Simulation summary

At the r²SCAN+rVV10 level, 2H-tungsten diselenide (P6₃/mmc) shows a bulk modulus B of 52 GPa. Experimentally, WSe2 (P63/mmc) has a bulk modulus of 72 GPa.
According to DFT (r2SCAN), LiCa4AuSi2 (I4/mcm) has a bulk modulus B of 47 GPa.
According to r²SCAN+U, hulsite (Fe₃O₂(BO₃)) has a bulk modulus B of 175 GPa.
According to r²SCAN+U, Ti2RuO6 (P-421m) has a bulk modulus B of 245 GPa.
At the DFT (r2SCAN) level, Ba₅SrAuScHf₂Ti₂O₁₈ (Imm2) shows a bulk modulus B of 163 GPa.
At the r²SCAN+U level, Mn₃V₂O₈ (manganese orthovanadate) (Cmce) shows a bulk modulus B of 113 GPa. In experiments on it, the bulk modulus is 116 GPa (high-pressure XRD to 12 GPa).
According to DFT (PBEsol), TaMn (Pm3̄m) has a bulk modulus B of 260 GPa.
At the DFT (r2SCAN) level, La₂Th₄O₁₁ (Cm) shows a bulk modulus B of 160 GPa.
At the DFT (r2SCAN) level, LiScMg₂Cr₄Si₄ (P4/nmm) shows a bulk modulus B of 68 GPa.
According to DFT (PBEsol), Ba3NiPd5 (Imm2) has a bulk modulus B of 89 GPa.
According to DFT (r2SCAN), Cu₂SiSeS₂ (Imm2) has a bulk modulus B of 82 GPa.
At the DFT (r2SCAN) level, NaBa3Sr6Gd3PtTe12 (P1) shows a bulk modulus B of 32 GPa.